| Formula | Symmetry | System | expt. | Method | Remark | Result |
|---|---|---|---|---|---|---|
| PtNiSi2 | Pmc21, No. 26 | - | - | r2SCAN+rVV10 | - | formation energy -0.59 eV per atom |
| graphite (C) | P63/mmc | - | band gap = 0.0 eV (graphite, 0 K) | HSEsol | - | calculated band-gap energy 0.00 eV |
| In4Te2SeS | - | sheet | - | LAK | doubtful: it includes the strain energy of another functional's geometry | formation energy -0.60 eV per atom |
| SnSi7Ge8 | P1 | neutral Si vacancy (site 5 of 7), 32-atom cell, from the pure elements | - | PET-OMat-S (machine-learned potential) | - | ΔEf 2.55 eV |
| Sn2GeSi21 | Cmm2, No. 35 | - | - | DFT (PBE) | doubtful: the gap is so narrow that the bands may be inverted | hole effective mass (harmonic mean over directions) 0.242 mₑ |
| Fe3CoPdNi(010) | Cm, No. 8 | 5.4 Å thick | - | DFT (PBEsol) | - | mean nearest-neighbor separation 2.406 Å; slab thickness between the outermost nuclei 3.889 Å; minimum nearest-neighbour distance 2.360 Å |
| WMoSb2 | P-6m2, No. 187 | - | - | DFT (PBE) | - | unit cell dimension a 3.571 Å; lattice constant c 7.255 Å; density ρ 10.85 g/cm3; mean nearest-neighbor separation 2.744 Å; minimum nearest-neighbour distance 2.743 Å |
| normal spinel Zn2SnO4 | - | neutral vacancy on the Zn sublattice (V(Zn)), 28-atom cell, μi = μi(pure element) | - | MACE-MPA-0 (machine-learned potential) | - | ΔEf 5.02 eV |
| Ga2S3 | R-3c, No. 167 | - | Ga2S3 (Cc): bulk modulus = 49 GPa (powder, high-pressure X-ray diffraction data of Lai et al.) | DFT (r2SCAN) | - | K0 97 GPa |
| TiNbC | P3m1, No. 156 | Ta dopant on a Nb site (Ta(Nb)), sublattice concentration 1/9 | - | DFT (PBE) | doubtful | mean density of states in a window of roughly ±0.4 eV centred on EF 0.795 states/eV per atom |
| CoZnO2 | P-4m2, No. 115 | neutral Co antisite on the Zn site (Co(Zn)), 32-atom cell, μi = μi(pure element) | - | DFT (r2SCAN) | doubtful: it includes the strain energy of another functional's geometry | ΔEf 1.00 eV |
| WMoTe4 | Pm, No. 6 | sheet, 1L | - | PBE+D3(BJ) | - | cleavage energy Ecl 0.58 J/m² |
| NaLiTaNbO6 | R3, No. 146 | - | - | PW91 | doubtful | conduction-band effective mass 2.32 mₑ |
| RbNaClI(110) | P4mm, No. 99 | 12.9 Å thick | - | HSE06@PBE | - | calculated band-gap energy 4.76 eV |
| HfTiN | Pmn21, No. 31 | - | - | DFT (PBE) | - | mean density of states in a window of roughly ±0.2 eV centred on EF 0.472 states/eV per atom |
| In5GaSe6 | Cm, No. 8 | sheet, 2 layers thick | - | PBE+D3(BJ) | - | cleavage energy Ecl 0.31 J/m² |
| W5Ge4Si6 | P1, No. 1 | neutral vacancy on the Ge sublattice (V(Ge)) (site 1 of 4), 30-atom cell, μi = μi(pure element) | - | PET-OMAD-S (machine-learned potential) | - | ΔEf 1.25 eV |
| TiVC2(110) | P4/mmm, No. 123 | 6.3 Å thick | - | SevenNet-l3i5 (machine-learned potential) | - | specific surface energy 1.76 J/m² |
| WTiC2 | R-3m, No. 166 | - | - | DFT (PBEsol) | - | formation energy -0.53 eV per atom |
| Bi2Sb2S3Te3 | C2/m, No. 12 | - | - | PBE+D3(BJ) | - | mean atomic volume 28.9 Å3/atom |
| Rh3Si2 | P-3m1, No. 164 | Pt dopant on a Rh site (Pt(Rh)) (12-fold site), sublattice concentration 1/18 | - | DFT (r2SCAN) | - | mean density of states in a window of roughly ±0.4 eV centred on EF 0.212 states/eV per atom |
| CdF2 | - | (111) film, about 10 Å thick, with Br for the outermost F | - | DFT (PBE) | - | calculated minimum direct energy gap 2.067 eV |
| ThPb(11-20) | R-3m, No. 166 | 8.7 Å thick | - | DFT (r2SCAN) | - | mean nearest-neighbor separation 3.348 Å; slab thickness between the outermost nuclei 6.928 Å; minimum nearest-neighbour distance 3.265 Å |
| BiSbSTe2 | R3m, No. 160 | sheet, 2 layers thick | - | PET-OMat-S+D3(BJ) (machine-learned potential) | - | cleavage energy Ecl 0.42 J/m² |